[MACE-MPA-0 (machine-learned potential)] L21 CuRh2Sn, +3.6% biaxial (001) strain at constant perpendicular cell length (remark: without LO-TO splitting): highest-frequency Γ mode without LO–TO splitting = 153 cm^-1
[PBE+D3] Ge2CO2 (I-4m2), +0.5% biaxial strain in the (001) plane (remark: without LO-TO splitting): highest-frequency Γ mode without LO–TO splitting = 757 cm^-1
[DFT (PBEsol)] BaSr2Zr3O9 (P-3m1), on the lattice of BaSr2Ti3O9 (remark: without LO-TO splitting): highest-frequency Γ mode without LO–TO splitting = 1048 cm^-1
[PET-MAD-S 1.6 (machine-learned potential)] wurtzite InN (P63mc), at 3 GPa (remark: without LO-TO splitting): highest-frequency Γ mode without LO–TO splitting = 587 cm^-1; vs expt.: InN (F-43m): highest zone-centre phonon = 457 cm⁻¹ (film, Raman scattering)
[DFT-LDA] sodium magnesium zinc arsenide Na2MgZnAs2 (No. 115), +2% biaxial (001) strain at constant perpendicular cell length (remark: without LO-TO splitting): highest-frequency Γ mode without LO–TO splitting = 311 cm^-1
[DFT (PBE)] ordered Si0.5Ge0.25Sn0.25 (No. 156), biaxial ε∥ = -2%, (0001) plane (remark: without LO-TO splitting): highest-frequency Γ mode without LO–TO splitting = 376 cm^-1
[MACE-MPA-0 (machine-learned potential)] Al4PAs2Sb (R3m), +1% uniaxial strain along [0001] (remark: without LO-TO splitting): highest-frequency Γ mode without LO–TO splitting = 402 cm^-1
[DFT-LDA] LuGaO3 (R3c) (remark: without LO-TO splitting): highest-frequency Γ mode without LO–TO splitting = 672 cm^-1